Simulation summary

VWSi in F-43m | DFT (LDA) | enthalpy of formation 0.6 eV atom⁻¹
ScYAl$_2$N$_4$ in No. 99 | SevenNet-l3i5+D3(BJ) (machine-learned potential) | enthalpy of formation -1.5 eV atom⁻¹
tetragonal TaZrGe2 in P4/mmm, No. 123 | DFT-PBEsol | enthalpy of formation -0.4 eV atom⁻¹
ZrNb$_2$C$_3$ in No. 164 | DFT (LDA) (remark: doubtful: it includes the strain energy of another functional's geometry) | enthalpy of formation -0.8 eV atom⁻¹
ScInN$_2$ in No. 166 | vdW-DF2 | enthalpy of formation -0.9 eV atom⁻¹
LiHgN in No. 216 | DFT-PBEsol | enthalpy of formation 0.3 eV atom⁻¹
TiVSi$_2$ in No. 123 | MACE-MPA-0 (machine-learned potential) | enthalpy of formation -0.2 eV atom⁻¹
PbS in No. 131 | PET-MAD-S 1.6 (machine-learned potential) | enthalpy of formation -0.3 eV atom⁻¹ [measured: PbS (Fm-3m): formation enthalpy -23.5 kcal/mol (298 K)]
Ti2ZrC3 in I4/mmm | DFT (LDA) | enthalpy of formation -0.9 eV atom⁻¹
TaWN in No. 156 | PET-MAD-S 1.6 (machine-learned potential) | enthalpy of formation -0.4 eV atom⁻¹
IrCu in No. 187 | DFT-PBEsol | enthalpy of formation 0.2 eV atom⁻¹
LaAl in No. 63 | DFT-PBEsol | enthalpy of formation -0.3 eV atom⁻¹
NaNCO in No. 160 | WC | enthalpy of formation -1.0 eV atom⁻¹ [measured: formation enthalpy -1.05 eV/atom (298.15 K, critically evaluated thermochemical data)]
LiGaSb in P63/mmc | DFT-r2SCAN | enthalpy of formation -0.3 eV atom⁻¹
TaTiC in No. 156 | DFT-r2SCAN | enthalpy of formation -0.7 eV atom⁻¹
NaSnP in P63mc | PET-OMAD-S (machine-learned potential) | enthalpy of formation -0.3 eV atom⁻¹
cubic perovskite CsCaBr3 in Pm-3m | DFT-r2SCAN | enthalpy of formation -2.4 eV atom⁻¹
collapsed tetragonal CaFe$_2$As$_2$ | DFT (LDA) | enthalpy of formation -0.7 eV atom⁻¹
Pb3Se2Te in P-3m1 | DFT-PBEsol | enthalpy of formation -0.5 eV atom⁻¹
ZrC$_2$ in No. 191 | DFT-PBE | enthalpy of formation 0.7 eV atom⁻¹
B2 RuTi in Pm-3m | DFT-PBEsol | enthalpy of formation -0.8 eV atom⁻¹ [measured: formation enthalpy -154 kJ/mol, or -0.798 eV per atom (by calorimetry)]
NbMoCo$_6$ in No. 187 | DFT-PBE | enthalpy of formation -0.1 eV atom⁻¹
Au$_2$PdSn in No. 187 | AM05 | enthalpy of formation 0.0 eV atom⁻¹
ScInAlN$_3$ in No. 156 | PET-OMat-S (machine-learned potential) | enthalpy of formation -0.9 eV atom⁻¹
NiCu$_2$Al in No. 216 | DFT-r2SCAN (remark: doubtful: it includes the strain energy of another functional's geometry) | enthalpy of formation -0.3 eV atom⁻¹
HfZrC$_2$ in No. 141 | DFT-r2SCAN | enthalpy of formation -1.1 eV atom⁻¹
TaMo$_2$CN$_2$ in No. 187 | rVV10 | enthalpy of formation -0.6 eV atom⁻¹
MgNiAs in F-43m | DFT-r2SCAN (remark: doubtful: it includes the strain energy of another functional's geometry) | enthalpy of formation -0.5 eV atom⁻¹
InI in Cmcm | revPBE | enthalpy of formation -0.7 eV atom⁻¹ [measured: formation enthalpy -116.3 kJ/mol (298 K)]
Zr$_3$NbC$_4$ in No. 221 | DFT (LDA) | enthalpy of formation -0.9 eV atom⁻¹
La$_2$Te$_2$S in No. 164 | SevenNet-l3i5 (machine-learned potential) | enthalpy of formation -1.7 eV atom⁻¹
TiHfCAs in No. 156 | DFT-PBE (remark: doubtful: it includes the strain energy of another functional's geometry) | enthalpy of formation -0.8 eV atom⁻¹